DFT results

According to r²SCAN, KAlSeTe [I2_12_12_1] (+1.2% uniaxial strain along [010]) has a calculated energy gap of 3.04 eV.
According to HSEsol, RhPd2Sn [P4/mmm] has a calculated energy gap of 0.00 eV.
At the r2SCAN+D3(BJ)-ATM+SOC level, Cu2InGaTe4 [I-42m] (+1% biaxial strain in the (001) plane) (remark: doubtful: the gap is so narrow that the bands may be crossed or inverted) shows a calculated energy gap of 0.10 eV. As measured, Cu2InGaTe4 (alloy, I-42d) has a band gap of 1.27 eV (film, optical absorption).
According to vdW-DF-cx, Ba3HfTi2O9 [P-3m1] has a calculated energy gap of 2.14 eV.
According to HSE06, orthorhombic perovskite lanthanum yttriate has a calculated energy gap of 6.30 eV.
According to HSE06, InPO2S2 [P1] has a calculated energy gap of 3.61 eV.
According to LDA, Cu3Ga2Al [P4/mmm] has a calculated energy gap of 0.00 eV.
At the HSE06 level, Sr2MgSb2 [Cmc2_1] shows a calculated energy gap of 1.41 eV.
At the LC-ωPBE+SOC level, RbNa2TaSe4 [I-42m] (at 2 GPa) shows a calculated energy gap of 7.54 eV.
At the HISS level, Hg2InAlF4 [P1] shows a calculated energy gap of 0.34 eV.
At the MGGAC level, LaNiCuSi [P6_3mc] (on the lattice of SrNiCuSi) shows a calculated energy gap of 0.00 eV.
According to PBEsol, KLiBe2Sb2 [P-3m1] has a calculated energy gap of 0.85 eV.